AgCuSe (P4/nmm)
functional: r²SCAN+rVV10
net magnetization: 0.00 μB/atom

TmZn3 (Pnma)
functional: DFT-r2SCAN
shear modulus G: 49 GPa
Young modulus: 124 GPa

K2Zn (Pnma)
functional: r²SCAN+rVV10, from the optical spectrum
conduction-electron plasma energy: 3.23 eV

orthorhombic TcRh2 (Cmcm, no. 63)
functional: DFT-PBEsol
net magnetization: 0.00 μB/atom

CaMg4Ge3 (P4/mmm)
functional: DFT-r2SCAN
volume: 21.9 Å3/atom

rhombohedral LaZnAsO (R-3m, no. 166)
functional: DFT-HSE06
calculated bandgap: 1.66 eV
observed: LaZnAsO (tetragonal ZrCuSiAs-type, P4/nmm): band gap = 1.5 eV (quoted from earlier work)

tetragonal Mg2GeO4 (P4122, no. 91)
functional: DFT-HSE06
calculated direct gap Eg^dir: 5.73 eV
ρ: 4.28 g/cm3
energy relative to competing phases: 19 meV/atom
observed: Mg2GeO4 (olivine, Pnma): density = 4.029 g/cm³ (single crystal, 298 K); Mg2GeO4 (spinel, Fd-3m): optical gap = 5.1 eV (film, spectroscopic ellipsometry)

cubic Ra2LuPaO6 (Fm-3m, no. 225)
functional: DFT-r2SCAN
E_form: -3.59 eV/atom